Simulation summary

crystal, space group, system, method, remark, calculated E_gap [eV], lab value
indium orthotantalate, "I4₁/a, tetragonal", constrained to the BiTaO₄ lattice, GW (G0W0@HSE06), -, 3.88, -
ordered Mg₀.₅Zn₀.₅S₀.₇₅Se₀.₂₅, "P3m1, trigonal", "+2% [112̄0] uniaxial strain, lateral dimensions fixed", r2SCAN, -, 2.34, -
AlN, Fm-3m, "-3.6% biaxial strain in the (001) plane, other dimensions held", HISS, -, 6.85, "unstrained AlN (hexagonal): band gap 6.2 eV (300 K, direct)"
BaCaHgF₆, "Imm2, orthorhombic", -, TM, -, 3.13, -
AlBAs₂, "P4̄m2, tetragonal", -0.8% axial strain in the [001] direction, PBEsol, -, 0.55, -
Pb₃GeS₃Se, "Pmmm, orthorhombic", constrained to the SnPb₃S₃Se lattice, HSEsol, -, 0.30, -
ordered Cs₀.₅Na₀.₅AgSe, "P3̄m1, trigonal", -, WC, doubtful: the gap is so narrow that the bands may be crossed or inverted, 0.05, -
AcAg2BSe3S, P1, -, HSE06, doubtful, 1.20, -
CaRu₂GeAs, "I4mm, tetragonal", "biaxial ε_∥ = +1%, (100) plane", LDA, -, 0.00, -
Al2BP2As, P3m1, -1.5% biaxial strain in the (10-10) plane, HSEsol, -, 1.54, -
PbMgS₂, "R3̄m, rhombohedral", -, r2SCAN, -, 1.15, -
Hf5Cu, P4/mmm, -, PBEsol, -, 0.00, -
TiNbMoCu, "F4̄3m, cubic", "biaxial ε_∥ = +1%, (001) plane", TM, -, 0.00, -
MgGa₂GeO₆, "R3, rhombohedral", -, PBEsol, -, 3.02, -
RbYF₄, "P4/mmm, tetragonal", -, TPSS, -, 6.74, -
CMo₂, "P3̄m1, trigonal", "biaxial ε_∥ = -0.75%, (101̄0) plane", WC, -, 0.00, "unstrained CMo2 (hexagonal, L'3 type, P63/mmc): band gap 0 eV (a metal, no gap)"
alpha-gallium(III) nitride, -, "+3% shear, axes [0001] and [11̄00]", PBEsol+D3, -, 1.91, "unstrained GaN (P63mc): band gap 3.36 eV (300 K, direct)"
Au₂ZnSiS₂Te₂, "C2, monoclinic", -, B3LYP, -, 1.82, -
Zr2Ni2GaSb, I-42d, -, GAM, -, 0.60, -
CrNbHfN3, Imm2, -, PBEsol, -, 0.00, -
ordered In₀.₅Al₀.₅Te, "Pnma, orthorhombic", -, HSE12, -, 0.26, -
ordered Cd₀.₂₅Zn₀.₇₅S, "P4̄m2, tetragonal", constrained to the CdZn₃Se₄ lattice, LDA, -, 1.15, "Cd0.25Zn0.75S (alloy, P63mc): band gap 3.2 eV (film, optical absorption)"
BiSbTi₄O₁₁, "Cm, monoclinic", -, HSE06, -, 3.27, -
Cs₂LiTlCl₆, "Fm3̄m, cubic", "biaxial ε_∥ = +1.5%, (001) plane", HSE06, -, 2.82, -
CaPb2Br2Cl4, Cm, -, HSE06, -, 4.43, -
Sn₂C, "I4̄m2, tetragonal", -, HSE03+SOC, -, 0.00, -
RbNa₂SbSeS₃, "Cm, monoclinic", constrained to the CsNa₂SbSeS₃ lattice, evGW@r²SCAN, -, 4.73, -
PbZn3SSe3, Pmm2, -, SCAN0, -, 2.20, -
ZrMgSi, "P6̄m2, hexagonal", constrained to the ZrZnSi lattice, HSE06, -, 0.00, -
VCuZn₆, "P4/mmm, tetragonal", -, HISS, -, 0.00, -
Be₃ZnS₂Se₂, "R3m, rhombohedral", "biaxial ε_∥ = -4.5%, (0001) plane", HSE06, -, 1.87, -
A15 Mo₃Sn, -, "biaxial ε_∥ = -0.8%, (110) plane", HSE06, -, 0.00, -